Computed values

zircon-type HfSiO<sub>4</sub>, uniaxial strain ∥ [100]: +1.2% | HSE06@PBE | computed minimum direct energy gap 7.589 eV
orthorhombic KYTi<sub>2</sub>O<sub>6</sub> in Amm2, orthorhombic | HSEsol | computed minimum direct energy gap 4.195 eV
KNbO3 in Pm-3m | GW (G₀W₀@PBE) | computed minimum direct energy gap 3.109 eV
triclinic NaBH<sub>8</sub>O<sub>7</sub> in P-1, triclinic | r2SCAN+D3(BJ) | computed minimum direct energy gap 4.601 eV
InGaAl2N4 in Cm, +4.5% uniaxial strain along [001], other dimensions held | PBE+D4 | computed minimum direct energy gap 1.360 eV
tetragonal CdZnTe<sub>2</sub> in P-4m2, tetragonal | GW (G₀W₀@PBE) | computed minimum direct energy gap 1.693 eV
orthorhombic GaAlPAs in Pmm2, orthorhombic, (001)-plane biaxial strain: +1% | HSE03 | computed minimum direct energy gap 1.920 eV
orthorhombic GeSiO<sub>4</sub> in Ima2, orthorhombic | PBE | computed minimum direct energy gap 3.925 eV
trigonal NaLiBa<sub>2</sub>Pd<sub>2</sub>H<sub>6</sub> in P-3m1, trigonal | HSE06 | computed minimum direct energy gap 2.610 eV
kotoite-type Mg<sub>3</sub>B<sub>2</sub>O<sub>6</sub> | HSE06@PBE | computed minimum direct energy gap 7.631 eV
monoclinic CsHSO4, -1.5% biaxial strain in (100), no Poisson relaxation | PBE | computed minimum direct energy gap 5.503 eV
orthorhombic Pb<sub>2</sub>Hg<sub>3</sub>SeTe<sub>4</sub> in Imm2, orthorhombic | HSE06 | computed minimum direct energy gap 1.221 eV
hexagonal HgO | HSE06 | computed minimum direct energy gap 2.416 eV
tetragonal ScAlN<sub>2</sub> in P4/mmm, tetragonal, uniaxial strain ∥ [100]: +2% | B3LYP | computed minimum direct energy gap 2.239 eV
WMoSe<sub>4</sub>, free-standing 2D crystal | HSE06 (remark: doubtful: the gap is so narrow that the bands may be crossed or inverted) | computed minimum direct energy gap 0.128 eV
Cs2NaYCl6 in Fm-3m | HSE06 | computed minimum direct energy gap 6.603 eV
hexagonal CdTe | r²SCAN | computed minimum direct energy gap 1.202 eV [observed: CdTe (P63mc): band gap = 1.47 eV (film, UV-Vis absorption)]
zinc-blende CdS in F-43m, cubic, (110)-plane biaxial strain: -0.75% | PBE0 | computed minimum direct energy gap 2.606 eV [observed: unstrained CdS (sphalerite, F-43m): band gap = 2.42 eV (298 K)]
trigonal GaBAl<sub>2</sub>N<sub>4</sub> in P3m1, trigonal | PBE0@PBE | computed minimum direct energy gap 5.351 eV
SnGe4STe4 in R3m | revTPSS | computed minimum direct energy gap 0.594 eV
orthorhombic Al<sub>3</sub>P<sub>2</sub>As in Imm2, orthorhombic, uniaxial strain ∥ [001]: -1% | PBEsol | computed minimum direct energy gap 1.444 eV
trigonal Al<sub>4</sub>SeS<sub>3</sub> in P3m1, trigonal, at the lattice parameters of Ga<sub>4</sub>SeS<sub>3</sub> | PBE0@PBE | computed minimum direct energy gap 3.734 eV
cubic SrTiO<sub>3</sub>, starting symmetry: Pmmm | RPBE | computed minimum direct energy gap 2.277 eV [observed: smallest direct gap = 3.75 eV (cubic perovskite)]
rock-salt InN | SCAN | computed minimum direct energy gap 1.203 eV [observed: InN (P63mc): band gap = 0.7 eV (photoluminescence)]
tetragonal KLaZr<sub>2</sub>O<sub>6</sub> in P4/mmm, tetragonal | HSE06@PBE | computed minimum direct energy gap 5.130 eV
cubic CaZrO3 in Pm-3m | HSE06 | computed minimum direct energy gap 5.318 eV
HfTe<sub>2</sub>, free-standing 2D crystal, ε<sub>biax</sub> = +3% in plane | SCAN | computed minimum direct energy gap 0.883 eV
orthorhombic Ge<sub>2</sub>N<sub>2</sub>O in Cmc2<sub>1</sub>, orthorhombic, +1.5% equibiaxial strain in (001), other strain components zero | PW91 | computed minimum direct energy gap 2.309 eV
rhombohedral MoSTe in R3m, rhombohedral | HSE06@PBE | computed minimum direct energy gap 2.026 eV
K2SnCl6 in Fm-3m | HSE06@PBE | computed minimum direct energy gap 3.623 eV
W<sub>3</sub>S<sub>4</sub>Se<sub>2</sub>, free-standing 2D crystal, ε = +3% along the shortest lattice translation, zero transverse strain | PBE | computed minimum direct energy gap 1.708 eV
cubic GeSnO<sub>4</sub> in F-43m, cubic | GW (G₀W₀@PBE) | computed minimum direct energy gap 4.387 eV